{"compound": "NbTiAl10", "space_group": "P312", "method": "PET-OMat-S (machine-learned potential)", "Hill shear modulus [GPa]": 61.79, "E_VRH [GPa]": 153.0, "C11 [GPa]": 159.7, "C12 [GPa]": 61.47, "C13 [GPa]": 61.61, "C33 [GPa]": 191.1}
{"compound": "Hg2ZnCd3SSe5", "space_group": "P3m1", "method": "GGA-PBE", "remark": "doubtful", "Hill shear modulus [GPa]": 13.33, "E_VRH [GPa]": 36.45, "C11 [GPa]": 60.42, "C12 [GPa]": 39.90, "C13 [GPa]": 32.38, "C33 [GPa]": 82.05}
{"compound": "CdHgSTe", "space_group": "P3m1", "method": "GGA-PBE", "Hill shear modulus [GPa]": 12.28, "E_VRH [GPa]": 33.38, "C11 [GPa]": 55.29, "C12 [GPa]": 33.04, "C13 [GPa]": 27.34, "C33 [GPa]": 72.03}
{"compound": "Ag3Al4", "space_group": "I4/mmm", "method": "PET-OMAD-S (machine-learned potential)", "Hill shear modulus [GPa]": 33.37, "E_VRH [GPa]": 89.61, "C11 [GPa]": 143.9, "C12 [GPa]": 62.27, "C13 [GPa]": 76.53, "C33 [GPa]": 135.5}
{"compound": "Al4P3As", "space_group": "Amm2", "system": "at the lattice parameters of Ga4P3As", "method": "GFN1-xTB (tight binding)", "Hill shear modulus [GPa]": 31.96, "E_VRH [GPa]": 79.37, "ν (Hill average)": 0.242, "speed of sound (longitudinal, polycrystalline) [km s⁻¹]": 6.117, "polycrystalline shear wave velocity [km s⁻¹]": 3.570, "θD from the mean sound velocity [K]": 415.6}
{"compound": "Al3PAs2", "space_group": "I-4m2", "method": "PET-MAD-S 1.6 (machine-learned potential)", "Hill shear modulus [GPa]": 42.23, "E_VRH [GPa]": 105.7, "C11 [GPa]": 135.9, "C12 [GPa]": 24.91, "C13 [GPa]": 52.02, "C33 [GPa]": 108.6}
{"compound": "In2GaAlS6", "space_group": "P-6m2", "method": "GGA-PBEsol", "Hill shear modulus [GPa]": 29.98, "E_VRH [GPa]": 80.26, "C11 [GPa]": 116.9, "C12 [GPa]": 83.00, "C13 [GPa]": 48.32}
{"compound": "MgGeN2 (magnesium germanium nitride)", "space_group": "R-3m", "system": "at the lattice parameters of MgSnN2", "method": "WC", "Hill shear modulus [GPa]": 72.22, "E_VRH [GPa]": 167.3, "C11 [GPa]": 209.6, "C12 [GPa]": 48.04, "C13 [GPa]": -8.68}
{"compound": "LiCu2", "space_group": "P-3m1", "method": "PET-OMAD-S (machine-learned potential)", "Hill shear modulus [GPa]": 32.43, "E_VRH [GPa]": 86.37, "C11 [GPa]": 163.7, "C12 [GPa]": 72.15, "C13 [GPa]": 35.59, "C33 [GPa]": 159.8}
{"compound": "RuCoGeSi", "space_group": "Pmn21", "method": "SevenNet-0 (machine-learned potential)", "Hill shear modulus [GPa]": 49.59, "E_VRH [GPa]": 134.3, "ν (Hill average)": 0.355, "speed of sound (longitudinal, polycrystalline) [km s⁻¹]": 5.237, "polycrystalline shear wave velocity [km s⁻¹]": 2.485, "θD from the mean sound velocity [K]": 349.7}
{"compound": "Au (gold)", "space_group": "Fm-3m", "method": "CHGNet 0.3.0 (machine-learned potential)", "Hill shear modulus [GPa]": 7.72, "E_VRH [GPa]": 22.63, "C11 [GPa]": 115.3, "C12 [GPa]": 103.4, "C44 [GPa]": 9.19, "ν (Hill average)": 0.465, "experiment": "shear modulus = 27.6 GPa (polycrystal, wire, torsional vibration), Young's modulus = 74.5 GPa (electrodeposit), C11 = 192.3 GPa (fcc, 298 K), C12 = 163.1 GPa (fcc, 300 K), C44 = 42.3 GPa, Poisson's ratio = 0.424 (fcc (A1))"}
{"compound": "BAlAs2", "space_group": "P3m1", "method": "PET-OMat-S (machine-learned potential)", "Hill shear modulus [GPa]": 60.93, "E_VRH [GPa]": 146.4, "C11 [GPa]": 146.3, "C12 [GPa]": 39.15, "C13 [GPa]": 34.93, "C33 [GPa]": 238.4}
{"compound": "NaLaTi2O6 (sodium lanthanum titanate)", "space_group": "P4/mmm", "method": "GGA-PBEsol", "Hill shear modulus [GPa]": 99.48, "E_VRH [GPa]": 254.7, "C11 [GPa]": 348.0, "C12 [GPa]": 92.91, "C13 [GPa]": 128.3}
{"compound": "TiMoN2", "space_group": "P3m1", "method": "PET-OMat-S (machine-learned potential)", "Hill shear modulus [GPa]": 17.86, "E_VRH [GPa]": 52.14, "C11 [GPa]": 245.7, "C12 [GPa]": 160.9, "C13 [GPa]": 199.8, "C33 [GPa]": 415.9}
{"compound": "SnSi3", "space_group": "P-4m2", "method": "GFN1-xTB (tight binding)", "Hill shear modulus [GPa]": 32.50, "E_VRH [GPa]": 85.92, "C11 [GPa]": 128.2, "C12 [GPa]": 44.86, "C13 [GPa]": 65.15, "C33 [GPa]": 116.6}
{"compound": "InTe (indium(II) telluride)", "space_group": "P63/mmc", "method": "PBE+D3(BJ)", "Hill shear modulus [GPa]": 13.02, "E_VRH [GPa]": 32.88, "C11 [GPa]": 50.64, "C12 [GPa]": 16.33, "C13 [GPa]": 10.62}